Crystal; Space group; System; experimental value; Theory; Result
PbAlGeH; P3m1; under uniaxial strain of +3% in the [0001] direction; -; DFT (PBEsol); "lattice constant a 4.198 angstrom; lattice parameter c 4.883 angstrom; ρ 6.859 g/cc; average nearest-neighbor distance 2.116 angstrom; shortest H–neighbor distance in the first coordination shell 1.728 angstrom; maximum first-shell H–neighbour separation r_max 1.728 angstrom"
GaIn2As3; Cmcm; under 2 GPa pressure; -; DFT (PBEsol); "lattice constant a 4.253 angstrom; b lattice parameter 24.65 angstrom; lattice parameter c 5.606 angstrom; ρ 5.923 g/cc; average nearest-neighbor distance 2.558 angstrom; shortest In–neighbor distance in the first coordination shell 2.654 angstrom"
molybdenum ditelluride (MoTe2); -; atomically thin sheet; -; DFT-LDA; "lattice constant a 3.455 angstrom; average nearest-neighbor distance 2.681 angstrom; thickness excluding van der Waals radii 3.583 angstrom; shortest Te–neighbor distance in the first coordination shell 2.681 angstrom; maximum first-shell Te–neighbour separation r_max 2.681 angstrom"
Ba3Al3SiGe2; R32; +3% biaxial strain in the (0001) plane; -; DFT (PBE); "lattice constant a 7.795 angstrom; lattice parameter c 15.25 angstrom; ρ 4.136 g/cc; average nearest-neighbor distance 2.927 angstrom; shortest Si–neighbor distance in the first coordination shell 2.561 angstrom; maximum first-shell Si–neighbour separation r_max 2.561 angstrom"
cubic lanthanum cobaltite; Pm-3m; under 3 GPa pressure; "LaCoO3 (Pm-3m) at ambient pressure: a = 3.82 Å (diffraction); LaCoO3 (R-3c) at ambient pressure: density 7280 kg/m³, or 7.28 g/cm³ (298 K, from lattice constants)"; DFT (PBEsol); "lattice constant a 3.760 angstrom; ρ 7.679 g/cc; average nearest-neighbor distance 2.036 angstrom; shortest Co–neighbor distance in the first coordination shell 1.880 angstrom; maximum first-shell Co–neighbour separation r_max 1.880 angstrom; ΔV/V -1.351 %"
WMoGeSi3; Pm; +1% biaxial strain in the (001) plane; -; DFT (PBEsol); "lattice constant a 6.518 angstrom; b lattice parameter 3.256 angstrom; lattice parameter c 7.882 angstrom; ρ 8.669 g/cc; average nearest-neighbor distance 2.587 angstrom; shortest W–neighbor distance in the first coordination shell 2.583 angstrom"
CoNiAl2; P4/mmm; -; -; DFT (PBE); "lattice constant a 2.890 angstrom; lattice parameter c 5.692 angstrom; ρ 5.993 g/cc; average nearest-neighbor distance 2.483 angstrom"
Fe2Ge2O7; C2/m; -; -; PBE+U; "lattice constant a 6.291 angstrom; b lattice parameter 8.668 angstrom; lattice parameter c 4.956 angstrom; conventional unit-cell parameter β 102.0 °"
Si3H; P-3m1; -1% biaxial strain in the (0001) plane; -; rev-vdW-DF2; "lattice constant a 3.814 angstrom; lattice parameter c 11.33 angstrom; ρ 1.983 g/cc; average nearest-neighbor distance 1.923 angstrom; shortest Si–neighbor distance in the first coordination shell 1.504 angstrom; maximum first-shell Si–neighbour separation r_max 2.371 angstrom"
HfTiNb2N4; Pmm2; biaxially strained by -1.5% in the (001) plane; -; DFT (PBEsol); "lattice constant a 3.035 angstrom; b lattice parameter 4.307 angstrom; lattice parameter c 6.280 angstrom; ρ 9.471 g/cc; average nearest-neighbor distance 2.140 angstrom; shortest Nb–neighbor distance in the first coordination shell 2.155 angstrom"
Rb2AgMnF6; Fm-3m; under uniaxial strain of +0.8% in the [111] direction; -; DFT (PBEsol); "lattice constant a 8.581 angstrom; ρ 4.707 g/cc; average nearest-neighbor distance 2.200 angstrom; shortest Rb–neighbor distance in the first coordination shell 3.030 angstrom; maximum first-shell Rb–neighbour separation r_max 3.060 angstrom; avg. transverse strain εT -0.304 %"
V4Co2C; Fd-3m; -; -; DFT (PBE); lattice constant a 10.87 angstrom